Calculated properties

Hf3Ga5 (space group No. 47); r²SCAN; atomic volume: 17.5 Å³/atom
Ga6N3P2As (space group No. 25); MS-PBEl; atomic volume: 16.0 Å³/atom
Ga2Al3BAs6 (space group No. 8), ε_biax = +1.2% in the (010) plane; PBEsol; atomic volume: 21.7 Å³/atom
YSc2Al2N5 (space group No. 160), ε_biax = -2% in the (0001) plane; r²SCAN; atomic volume: 10.4 Å³/atom
Ir2In5 (space group C2/c); PBEsol; atomic volume: 20.2 Å³/atom
TiRu6Si5 (space group Cmmm), +0.5% uniaxial strain along [010]; HSE06; atomic volume: 12.5 Å³/atom
MnCo3Ga4 (space group No. 123); PBEsol; atomic volume: 11.8 Å³/atom
TiAg3 (space group No. 225); MACE-MPA-0 (machine-learned potential); atomic volume: 17.8 Å³/atom
Zr3NiO (space group No. 63), -1% axial strain in the [100] direction; PBEsol; atomic volume: 15.6 Å³/atom
Ti2PdNiSi4 (space group No. 6), -2.4% axial strain in the [010] direction; r²SCAN; atomic volume: 13.7 Å³/atom
Cd2Hg2ZnSe5 (space group I-4m2), -1% uniaxial strain along [001]; PBEsol; atomic volume: 27.3 Å³/atom
Sr4Hg3Ga (space group No. 25); LDA; atomic volume: 29.5 Å³/atom
SnGe12C3 (space group No. 6); r²SCAN; atomic volume: 19.0 Å³/atom
La3SnN2 (space group No. 139); r²SCAN; atomic volume: 24.6 Å³/atom
SnCd2S2Se (space group No. 107), ε_biax = +1.5% in the (110) plane; r²SCAN; atomic volume: 23.1 Å³/atom
C6H9N3S2 (space group P21), +1.5% biaxial strain in the (001) plane; rVV10; atomic volume: 11.9 Å³/atom
Y5N (space group No. 166), -1.5% axial strain in the [1-100] direction; PBEsol; atomic volume: 25.4 Å³/atom
C4H8N2O2Se (space group No. 2), ε_biax = +0.5% in the (010) plane; r2SCAN+D3(BJ); atomic volume: 9.6 Å³/atom
NbN (space group No. 225), 1.5 GPa; PET-MAD-S 1.6 (machine-learned potential); atomic volume: 10.7 Å³/atom; vs measured: NbN (Fm-3m) at ambient pressure: volume 10.50 Å³/atom (diffraction)
Ca2ScMoO6 (space group No. 12); MS-PBEl (remark: doubtful); atomic volume: 12.5 Å³/atom
Ti4GeN2 (space group No. 63), +3% axial strain in the [100] direction; PBEsol; atomic volume: 12.2 Å³/atom
MgCd2Hg2Te5 (space group C2/m); PBEsol; atomic volume: 27.0 Å³/atom
ordered In0.625Ga0.375Se0.875S0.125 (space group No. 156), 1.5 GPa; rev-vdW-DF2; atomic volume: 26.4 Å³/atom
C10H7N3 (space group No. 2), ε_biax = +1.2% in the (010) plane; PET-MAD-S 1.6+D3(BJ) (machine-learned potential); atomic volume: 10.4 Å³/atom; vs measured: unstrained C10H7N3 (P-1): volume 10.56 Å³/atom (293 K, diffraction)